Computed values

Task: estimate the r²SCAN result for the (11-20) surface of ordered Ga0.4Al0.6As [Cm, no. 8] (8.0 Å film).
Answer: E_vac − E_CBM 4.1 eV

Q: What does RPBE give for the (11-20) surface of beta-potassium bismuth disulfide (6.1 Å film)?
A: The E_vac − E_CBM is 3.2 eV.

Task: estimate the PBEsol result for the (11-20) surface of ordered Cd0.5Hg0.5Se [P3m1, no. 156] (8.7 Å film).
Answer: E_vac − E_CBM 4.5 eV

Task: estimate the LDA result for a 2D sheet of 1T-CCl2Sc2 (3 layers).
Answer: E_vac − E_CBM 5.5 eV

Q: What does LDA give for the (11-20) surface of AlGa2N3 [P3m1, no. 156] (9.5 Å film)?
A: The E_vac − E_CBM is 4.0 eV.

Task: estimate the HSE06@PBE result for the (110) surface of zinc-blende GaP [F-43m] (15.4 Å film).
Answer: E_vac − E_CBM 4.0 eV
Measurements on it find an electron affinity of 3.74 eV ((110) face, photoemission ionisation energy less the band gap).

Task: estimate the r2SCAN+rVV10 result for the (10-10) surface of ordered CuIn0.5Al0.5O2 [P-3m1, no. 164] (5.3 Å film).
Answer: E_vac − E_CBM 4.1 eV

Task: estimate the HSE06@PBE result for the (110) surface of zinc blende carborundum (20.1 Å film, hydrogen-capped).
Answer: E_vac − E_CBM 3.2 eV

Q: What does HSE06@PBE give for a 2D sheet of ordered W0.5Mo0.5S2 [Cm, no. 8] (2 layers) (remark: doubtful)?
A: The E_vac − E_CBM is 3.6 eV.

Q: What does PBE give for a 2D sheet of Br2InP2Ta?
A: The E_vac − E_CBM is 5.4 eV.

Q: What does LDA give for the (10-10) surface of ordered Sc0.5Al0.5N [R-3m, no. 166] (3.5 Å film)?
A: The E_vac − E_CBM is 3.0 eV.

Q: What does HSEsol give for a 2D sheet of tellurantimony (diantimony tritelluride) (2 layers)?
A: The E_vac − E_CBM is 4.4 eV.